DFT results

Task: estimate the LDA result for TiO2-II (under biaxial strain of +2% in the (100) plane).
Answer: atomic volume 10.1 Å³ per atom
Experiment gives unstrained TiO2 (P42/mnm) a volume of 10.41 Å³/atom (diffraction).

Task: estimate the PBE result for tetragonal BaInBi (space group I41md, No. 109) (remark: doubtful: it includes the strain energy of another functional's geometry).
Answer: E_form -0.55 eV/atom

Q: What does LDA give for 1T-PtTe2?
A: The atomic volume is 23.5 Å³ per atom.
As measured, PtTe2 (P-3m1) has a volume of 24.43 Å³/atom (diffraction).

Task: estimate the PBE result for hexagonal IrAl3 (space group P-6m2, No. 187) (remark: doubtful: it includes the strain energy of another functional's geometry).
Answer: energy per atom referenced to the Pmm2 structure 150.2 meV per atom

Task: estimate the PBEsol result for Co4HfZrSi4 (space group Cmmm).
Answer: D(E) averaged from about 0.2 eV below to about 0.2 eV above EF 0.533 states/eV per atom

Q: What does PBEsol give for a sheet of MoSnS4?
A: The E_form is -0.44 eV/atom.

Task: estimate the WC result for tetragonal LiCo4PBi2 (space group P4/mmm, No. 123) (remark: doubtful).
Answer: atomic volume 19.1 Å³ per atom

Task: estimate the PBEsol result for monoclinic Cs2HfS3 (space group P21/m, No. 11) (uniaxial strain ∥ [001]: -2.25%, transverse dimensions constant).
Answer: electron effective mass 0.68 m₀

Q: What does PBEsol give for orthorhombic Cd3TeS2 (space group Cmc21, No. 36) (+3.6% uniaxial strain parallel to [100])?
A: The strain energy Es is 4.659 meV per atom and the uniaxial stress (tension positive) is 1.552 GPa.

Task: estimate the PET-OMat-S (machine-learned potential) result for monoclinic Fe3Pt3PdNi5 (space group Pm, No. 6).
Answer: lowest zone-center optical phonon frequency (negative if imaginary) 78.40 1/cm

Task: estimate the r2SCAN+D3(BJ) result for trigonal ordered GaTe0.25Se0.75 (space group P3m1, No. 156) (+1% uniaxial strain parallel to [0001]).
Answer: electron effective mass 0.13 m₀

Task: estimate the LDA result for tetragonal Ca2BiTaO6 (space group P4/mmm, No. 123) (constrained to the Sr2BiTaO6 lattice).
Answer: mean NN distance 2.208 angstrom and mean bond length between the Ca site and its 12 nearest neighbours 2.967 angstrom